First-principles data

Formula	Symmetry	Method	Calculated minimum direct band gap [eV]	measured
tetragonal SiO2	I41/amd	DFT (PBEsol)	6.743	SiO2 (P42/mnm): optical gap = 8.75 eV (single crystal, 290 K, optical absorption threshold)